Within vdW-DF3-opt1, Mn_Ni in VRuNiGa [I-4m2, tetragonal] (1 out of 8) is found to have a density of states N(E) averaged over approximately EF ± 0.4 eV of 0.745 states/eV per atom.

Hf_Sc in ScNi2In [Fm-3m, cubic] (1 out of 8) was studied in r²SCAN, where its density of states N(E) averaged over approximately EF ± 0.4 eV equals 0.642 states/eV per atom.

Ir_Co⁰ in W2Ir3Co3 [P-6m2, hexagonal] (calculated in a cell of 24 atoms) was studied in r²SCAN, where its density of states N(E) averaged over approximately EF ± 0.4 eV equals 0.508 states/eV per atom, its spin polarisation near the Fermi level equals -0.54 % and its largest on-site spin moment equals 1.448 μ_B.

Within r2SCAN+rVV10, Mg_Ni in calcium nickel nitride [P42/mmc, tetragonal] (1 out of 8) is found to have a density of states N(E) averaged over approximately EF ± 0.4 eV of 0.373 states/eV per atom, a spin polarisation near the Fermi level of -21.29 % and a largest on-site spin moment of 0.675 μ_B.

Within r²SCAN, CdSn4Te5 [I4/m, tetragonal] (remark: doubtful) is found to have a density of states N(E) averaged over approximately EF ± 0.4 eV of 0.132 states/eV per atom.

FeCoPd2As2 [P-4m2, tetragonal] was studied in OFR2 (remark: doubtful), where its density of states N(E) averaged over approximately EF ± 0.4 eV equals 0.606 states/eV per atom, its spin polarisation near the Fermi level equals -40.17 % and its largest on-site spin moment equals 1.652 μ_B.

Within LDA, As substituting for S (next to 3 Re) in TaRe3S4Te4 [R3m] (1 in 16) is found to have a density of states N(E) averaged over approximately EF ± 0.4 eV of 0.448 states/eV per atom.

Sb_Si (site 5 of 7) in GeSi15 [R3, rhombohedral] (1 out of 30) was studied in LDA, where its density of states N(E) averaged over approximately EF ± 0.4 eV equals 0.215 states/eV per atom.

Within mBEEF, a neutral Y vacancy (next to 3 Sb and 3 Te) in Y8SnSb3Te4 [R-3m] (32-atom cell) is found to have a density of states N(E) averaged over approximately EF ± 0.4 eV of 0.241 states/eV per atom.

V_Pt⁰ in Mg4IrPtSi2 [P-6m2, hexagonal] (calculated in a cell of 32 atoms) was studied in rSCAN, where its density of states N(E) averaged over approximately EF ± 0.4 eV equals 0.210 states/eV per atom.

elemental sodium [Im-3m, cubic] was studied in AM05, where its density of states N(E) averaged over approximately EF ± 0.4 eV equals 0.461 states/eV per atom, its Hill shear modulus equals 2.87 GPa, its modulus of elasticity (Hill average) equals 7.72 GPa, its second-order elastic constant C11 equals 8.80 GPa, its second-order elastic constant C12 equals 7.99 GPa and its second-order elastic constant C44 equals 7.74 GPa. Experiment gives Na (Im-3m) a shear modulus of 2.53 GPa, a Young's modulus of 6.8 GPa (bcc), a C11 of 7.3 GPa (300 K), a C12 of 6.3 GPa and a C44 of 4.3 GPa (bcc, single crystal).

Ti_Mo (next to 5 Ge and 4 Si) in TaMo3Si2Ge6 [Pm, monoclinic] (1 out of 6) was studied in PBEsol, where its density of states N(E) averaged over approximately EF ± 0.4 eV equals 0.361 states/eV per atom.

Nb2Ru [P-3m1, trigonal] was studied in AM05, where its density of states N(E) averaged over approximately EF ± 0.4 eV equals 0.632 states/eV per atom.

A neutral Te-on-Se antisite (site 1 of 3) in Nb2Se3Te [P-6m2] (36-atom cell) was studied in rVV10, where its density of states N(E) averaged over approximately EF ± 0.4 eV equals 0.827 states/eV per atom.

L12 NbIr3 was studied in LDA, where its density of states N(E) averaged over approximately EF ± 0.4 eV equals 0.456 states/eV per atom.

A neutral Al vacancy (next to 4 Rh and 4 Ru) in Ru2RhAl3 [P4/mmm] (24-atom cell) was studied in PBEsol, where its density of states N(E) averaged over approximately EF ± 0.4 eV equals 0.732 states/eV per atom.